At the r²SCAN level, SrPdCuGe₂ (I-4m2) shows an electron-phonon resistivity at 300 K of 23.3 uOhm cm.
At the PBEsol level, Zr₄ZnGa (I422) shows an electron-phonon resistivity at 300 K of 50.9 uOhm cm.
At the r²SCAN level, TaTiSi (P-62m) (same cell size and shape as ZrTiSi) (remark: doubtful) shows an electron-phonon resistivity at 300 K of 169.0 uOhm cm.
At the r²SCAN level, ScRhZnAu (Pmmm) shows an electron-phonon resistivity at 300 K of 14.3 uOhm cm.
At the r²SCAN level, Sc₂Rh₃In₂ (R-3m) shows an electron-phonon resistivity at 300 K of 13.9 uOhm cm.
At the PBEsol level, VMoSiGe (Pmm2) shows an electron-phonon resistivity at 300 K of 24.9 uOhm cm.
According to r²SCAN, Hf3VN4 (P-6m2) (on the lattice of Hf3NbN4) has an electron-phonon resistivity at 300 K of 129.6 uOhm cm.
According to r²SCAN, YInCu (I4mm) has an electron-phonon resistivity at 300 K of 24.6 uOhm cm.
According to r²SCAN, Co₂HfSi₂ (I4/mmm) ((100) biaxial strain, ε = -1.5%) has an electron-phonon resistivity at 300 K of 11.9 uOhm cm.
At the r²SCAN level, NbZrTa2N4 (Pmm2) (on the lattice of HfZrTa2N4) shows an electron-phonon resistivity at 300 K of 30.5 uOhm cm.
According to PBEsol, Sc₅RuAl₄ (P4/mmm) has an electron-phonon resistivity at 300 K of 24.0 uOhm cm.
According to PBEsol, CaLaCu₂As₂ (P-3m1) has an electron-phonon resistivity at 300 K of 49.5 uOhm cm.
At the r²SCAN level, ZnLaPtAu (R3m) (same cell size and shape as MgLaPtAu) shows an electron-phonon resistivity at 300 K of 23.1 uOhm cm.
At the PBEsol level, TiTaAlC (P63mc) shows an electron-phonon resistivity at 300 K of 14.6 uOhm cm.
At the r²SCAN level, Zr2GaC (R3m) (remark: doubtful: the cell's symmetry or starting geometry may have kept it from a lower structure) shows an electron-phonon resistivity at 300 K of 34.1 uOhm cm.
When unstrained ZrAs (P63/mmc) is measured, the resistivity is 393 μΩ cm (powder, 300 K, four-lead). At the r²SCAN level, TiP-type ZrAs (P6₃/mmc) ([11-20], [0001] shear strain component = +1.8%) shows an electron-phonon resistivity at 300 K of 37.5 uOhm cm.
At the PBEsol level, HfRhPtGa (I-4m2) shows an electron-phonon resistivity at 300 K of 22.7 uOhm cm.
According to r²SCAN, ZrTi₃N₄ (I4/mmm) has an electron-phonon resistivity at 300 K of 22.4 uOhm cm.
According to PBEsol, YPd₅Ge (P4/mmm) has an electron-phonon resistivity at 300 K of 6.1 uOhm cm.
According to r²SCAN, TiNbGe₂Si₂ (F222) has an electron-phonon resistivity at 300 K of 14.4 uOhm cm.
According to PBEsol, VNi₆In (P4/mmm) (remark: doubtful) has an electron-phonon resistivity at 300 K of 15.4 uOhm cm.
According to PBEsol, Mg₃Rh₃In (R-3m) has an electron-phonon resistivity at 300 K of 9.8 uOhm cm.
According to r²SCAN, NbZn (P4/mmm) has an electron-phonon resistivity at 300 K of 11.8 uOhm cm.
According to r²SCAN, TaRuIrCu (Pmmm) has an electron-phonon resistivity at 300 K of 25.5 uOhm cm.
At the r²SCAN level, Hf3Zn (P4/mmm) shows an electron-phonon resistivity at 300 K of 42.8 uOhm cm.
At the PBEsol level, HfPt2Ni (P4/mmm) shows an electron-phonon resistivity at 300 K of 10.0 uOhm cm.
At the r²SCAN level, HfZr2TiN2 (Pm) shows an electron-phonon resistivity at 300 K of 33.8 uOhm cm.
According to PBEsol, Mg3Zn2 (P-3m1) has an electron-phonon resistivity at 300 K of 8.6 uOhm cm.
According to r²SCAN, Zr2Mg (I4/mmm) has an electron-phonon resistivity at 300 K of 35.4 uOhm cm.
According to PBEsol, Ag₂LaAs₂ (P-3m1) (same cell size and shape as Mg₂LaAs₂) has an electron-phonon resistivity at 300 K of 28.7 uOhm cm.
According to r²SCAN, Ba₂SrCaAu (P4/mmm) has an electron-phonon resistivity at 300 K of 39.6 uOhm cm.
According to PBEsol, AgPtPd₂ (P4/mmm) has an electron-phonon resistivity at 300 K of 6.4 uOhm cm.